DFT results

BaCu3Pd4O12 [Im-3]
functional: r2SCAN
mean atomic volume: 10.8 Å³/atom

AgAuGa2Te4 [I-4]
functional: r²SCAN+rVV10
mean atomic volume: 29.8 Å³/atom

Hf4Al3C6 [P63/mmc]
functional: r2SCAN
mean atomic volume: 12.0 Å³/atom

Ba2CuWO6 [I4/mmm]
functional: r²SCAN+U
mean atomic volume: 13.5 Å³/atom
measured: Ba2CuWO6 (I4/m): volume 13.37 Å³/atom (diffraction)

ordered Cu3In0.5Ga0.5 [Pmm2]
functional: r2SCAN
mean atomic volume: 13.0 Å³/atom

ordered Hf0.5Zr0.5N [R-3m]
functional: r2SCAN
mean atomic volume: 11.8 Å³/atom

Ac2AgIrO8 [P-1]
functional: r2SCAN
mean atomic volume: 14.2 Å³/atom

filled beta-Mn-type Mo3Pt2N
functional: r2SCAN
mean atomic volume: 13.4 Å³/atom

C15H19NO [P-1]
functional: r²SCAN+rVV10
mean atomic volume: 8.4 Å³/atom

CaMoB4 [P6/mmm]
functional: r2SCAN
mean atomic volume: 10.0 Å³/atom

MgHg2F6 [P42/mnm]
functional: r2SCAN
mean atomic volume: 14.5 Å³/atom

CsFeBP2O8(OH) [P21/c]
functional: r²SCAN+U
mean atomic volume: 13.0 Å³/atom
measured: volume 12.82 Å³/atom (293 K, diffraction)

Mn2Pd2Au [C2/m]
functional: r2SCAN
mean atomic volume: 15.3 Å³/atom

La2Ni2Al3 [C2/m]
functional: r2SCAN
mean atomic volume: 19.8 Å³/atom

Cu2Ag3Au3 [Immm]
functional: r2SCAN
mean atomic volume: 15.9 Å³/atom

BaSr2Al6 [P6/mmm]
functional: r2SCAN
mean atomic volume: 29.5 Å³/atom

NaLi2AuO2 [Pnnm]
functional: r2SCAN
mean atomic volume: 12.2 Å³/atom

CuSi [Pnma]
functional: r2SCAN
mean atomic volume: 13.6 Å³/atom

SrAu2Ga2 [I4/mmm]
functional: r2SCAN
mean atomic volume: 21.6 Å³/atom

ordered ZrFeCoGa0.5Al0.5 [P-4m2]
functional: r2SCAN
mean atomic volume: 14.3 Å³/atom

Mn4Ni5Si3 [Amm2]
functional: r2SCAN
mean atomic volume: 12.0 Å³/atom

Ti2Ni3Zn [P-3m1]
functional: r2SCAN
mean atomic volume: 12.7 Å³/atom

CaMg2SbAs [P3m1]
functional: r²SCAN+rVV10
mean atomic volume: 25.6 Å³/atom

KBeInI4 [P21/m]
functional: r²SCAN+rVV10
mean atomic volume: 36.8 Å³/atom

LaThVN4 [Cmcm]
functional: r2SCAN
mean atomic volume: 13.5 Å³/atom

Y2Ni4GeP3 [P-4m2]
functional: r2SCAN
mean atomic volume: 14.5 Å³/atom

Cs2PIBr6 [Fm-3m]
functional: r²SCAN+rVV10
mean atomic volume: 36.0 Å³/atom

HfZrBi4 [I422]
functional: r²SCAN+rVV10
mean atomic volume: 26.1 Å³/atom

RbPu2F7 [Cmmm]
functional: r2SCAN
mean atomic volume: 19.9 Å³/atom

ordered SrPt2Ge1.5Si0.5 [P-4m2]
functional: r2SCAN
mean atomic volume: 19.4 Å³/atom

Ba8RhPtAg2 [P2/m]
functional: r2SCAN
mean atomic volume: 46.9 Å³/atom

GaTeS3 [P21/c]
functional: r²SCAN+rVV10
mean atomic volume: 25.1 Å³/atom